Within r2SCAN, AlScZr2 (space group P4mm) is found to have a density ρ of 4.897 g/cm^3, an average distance from each atom to its closest neighbor of 3.029 Å, a lattice parameter a of 3.209 Å, a cell length c of 8.377 Å and a ⟨dNN⟩ (Al site, 12-fold coordination) of 3.052 Å.
AgCuZnSiTe4 (space group I-4) was studied in PET-OMat-S (machine-learned potential), where its elastic stiffness c44 equals 28.81 GPa, its highest Gamma-point phonon wavenumber of the calculated cell equals 315.2 cm^-1, its Poisson's ratio (Voigt–Reuss–Hill average) equals 0.297, its speed of sound (longitudinal, polycrystalline) equals 3.605 km/s, its transverse wave speed cT in a polycrystalline solid equals 1.935 km/s and its Debye temperature derived from elastic moduli equals 209.4 K.
triclinic CuGaSnZr (space group #2) was studied in HSE06, where its computed bandgap equals 0.00 eV.
Within TM, Fr6Te2SeS (space group P3) is found to have a formation energy of -1.01 eV atom⁻¹.
CaMg3Te4 (space group P-43m) was studied in PBEsol, where its formation energy equals -0.93 eV atom⁻¹.
tetragonal Ba2LaNbO6 (space group #87) (-1.6% [100] uniaxial strain) was studied in HSE06, where its volume per atom equals 15.9 A^3/atom. In the lab, unstrained Ba2LaNbO6 (C2/m) shows a volume of 15.61 Å³/atom (300 K, diffraction).
Within HSE06+D3, InSe (space group C2/m) (+1.5% biaxial strain in the (100) plane) is found to have a volume per atom of 29.0 A^3/atom.
tetragonal ordered ZnS0.75Se0.25 (space group #115) (16 GPa) was studied in r2SCAN, where its lattice parameter a equals 3.671 Å, its cell length c equals 10.35 Å, its density ρ equals 5.197 g/cm^3 and its average distance from each atom to its closest neighbor equals 2.235 Å.
Within r²SCAN+SOC, orthorhombic PSbZn (space group #24) is found to have a formation energy of -0.07 eV atom⁻¹.
Within PET-OMAD-S+D3(BJ) (machine-learned potential), tetragonal cadmium cyanamide (space group #122) (+1.5% (100) biaxial strain, out-of-plane dimension fixed) (remark: without LO-TO splitting) is found to have a highest-frequency Γ mode without LO–TO splitting of 2055 cm^-1.
monoclinic ordered Cs0.5Rb0.5H2N (space group #6) (at the lattice parameters of CsKH4N2) was studied in r2SCAN (remark: without LO-TO splitting), where its highest-frequency Γ mode without LO–TO splitting equals 3453 cm^-1.
Within HSE06, trigonal ordered LiTa0.5Nb0.5O2 (space group #164) (superlattice, 2/2 stacking) is found to have a computed bandgap of 2.29 eV.
Within r²SCAN+rVV10, monoclinic I2O2Pb2Zn (space group #12) is found to have a formation energy of -1.25 eV atom⁻¹.
Within PET-OMAD-S (machine-learned potential), Ru2CuAl3 (space group Cmmm) (remark: without LO-TO splitting) is found to have a highest-frequency Γ mode without LO–TO splitting of 390 cm^-1.
monoclinic N2OSiTi (space group #9) was studied in PBEsol, where its static εr equals 9.0.
Within PET-OMat-S (machine-learned potential), trigonal Cl6MgSbTl (space group #149) is found to have a formation energy of -1.43 eV atom⁻¹.
Within HSE06, Ti4WCo3 (space group P4/mmm) is found to have a volume per atom of 13.6 A^3/atom.
Within PBEsol, tetragonal zinc silicon nitride (space group #122) (biaxial ε∥ = -1.2%, (001) plane) is found to have a directionally averaged long-wavelength refractive index of 2.282 and a birefringence (ne − no) of -0.024. In experiments on ZnSiN2 (Pna21), the refractive index is 2.18 (film, at 676.4 nm, in the basal plane, TM guided mode, assumed to be n_y).
Within PBEsol, trigonal Br6CsSbZn (space group #149) is found to have a G_Hill of 4.79 GPa, an E_Hill of 12.89 GPa, an elastic stiffness c11 of 24.52 GPa, an elastic stiffness c12 of 13.18 GPa, an elastic stiffness c13 of 9.92 GPa and an elastic stiffness c33 of 14.99 GPa.
tetragonal AlMgSr (space group #129) was studied in PET-OMAD-S (machine-learned potential), where its formation energy equals -0.14 eV atom⁻¹.
KLi2F3 (space group Immm) (+1.6% biaxial strain in the (010) plane) was studied in HISS (remark: without LO-TO splitting), where its highest-frequency Γ mode without LO–TO splitting equals 457 cm^-1.
tetragonal Al2BaPtSi (space group #107) (at the lattice parameters of BaMg2PtSi) was studied in r2SCAN, where its phonon contribution to the basal-plane electrical resistivity at 300 K equals 30.23 micro-ohm cm, its phonon-limited electrical resistivity ρc at 300 K equals 51.38 micro-ohm cm, its electron-phonon coupling constant λ equals 0.631 and its conduction-electron mean free path at 300 K equals 4.837 nm.
orthorhombic Nb3Si4Ti3 (space group #38) was studied in AM05, where its computed bandgap equals 0.00 eV.
Within r2SCAN, tetragonal ordered LaRuSi0.75Ge0.25 (space group #107) is found to have a density ρ of 7.096 g/cm^3, an average distance from each atom to its closest neighbor of 2.652 Å, a lattice parameter a of 6.036 Å, a cell length c of 14.35 Å, a mean nearest-neighbour (NN) distance of germanium for a coordination number of 4 of 2.513 Å and a mean nearest-neighbour (NN) distance of silicon for a coordination number of 4 of 2.424 Å.
cubic Hf2MoPd (space group #225) was studied in SCAN, where its computed bandgap equals 0.00 eV.
monoclinic I4KRb2Tl (space group #10) was studied in PET-MAD-S 1.6 (machine-learned potential), where its B0 equals 12 GPa.
Within PET-OMat-S (machine-learned potential), orthorhombic AlCaSi (space group #63) is found to have a G_Hill of 37.48 GPa, an E_Hill of 93.28 GPa, a Poisson's ratio (Voigt–Reuss–Hill average) of 0.244, a speed of sound (longitudinal, polycrystalline) of 6.644 km/s, a transverse wave speed cT in a polycrystalline solid of 3.865 km/s and a Debye temperature derived from elastic moduli of 462.8 K.
tetragonal RuY4Zn3 (space group #123) (at the lattice parameters of Y4RuCu3) was studied in r²SCAN+rVV10, where its computed bandgap equals 0.00 eV.
rhombohedral ordered Sn0.5Ge0.5 (space group #166) (2 GPa) was studied in MS0, where its computed bandgap equals 0.00 eV.
cubic Ba2NbO6Zr (space group #225) (2 GPa) was studied in r2SCAN, where its intrinsic resistivity at 300 K equals 15.8 micro-ohm cm.
rhombohedral Se6Ti2V (space group #148) (at the lattice parameters of SnTi2Se6) was studied in r²SCAN+D3(BJ) (remark: without LO-TO splitting), where its highest-frequency Γ mode without LO–TO splitting equals 271 cm^-1.
tetragonal NbSc2Zn (space group #123) (biaxial ε∥ = -1.2%, (100) plane) was studied in HSE06 (remark: without LO-TO splitting), where its highest-frequency Γ mode without LO–TO splitting equals 234 cm^-1.